Computed values

We ran PBEsol+DMFT on Ba2CrWNi2As4 [C222] (1 + 1 superlattice) and found that its largest screened d-shell local moment in the paramagnetic phase is 3.556 μ_B and its max. d-shell μ_inst is 3.778 μ_B.
When 2H-CuAlO2 [P63/mmc] is calculated with MACE-MPA-0 (machine-learned potential), the E_f is -2.2 eV per atom.
When Ca2AgO3 [C2/m] is calculated with GGA-PBEsol, the E_f is -2.1 eV per atom.
When CaAsH [R3m] is calculated with GGA-PBEsol (remark: doubtful: the gap is so narrow that the bands may be inverted), the m_h* (harmonic average over directions) is 0.225 mₑ.
When YSiGe [P2/c] (2/2 superlattice) is calculated with r²SCAN, the mean bond length at the Si site for 3-fold coordination is 2.408 Å and the mean bond length at the Ge site for 3-fold coordination is 2.505 Å.
We ran PET-MAD-S 1.6 (machine-learned potential) on La2Y2GePTe2 [Cmmm] (3/3 superlattice) and found that its E_f is -1.5 eV per atom.
When La2Co2NiPt [Pmma] (1/1 superlattice) is calculated with TM (remark: doubtful: it includes the strain energy of another functional's geometry), the E_f is -0.2 eV per atom.
When MgY (Pm-3m) is measured, the volume is 27.20 Å³/atom (diffraction). When CsCl-type MgY is calculated with r²SCAN, the volume is 28 Å^3/atom.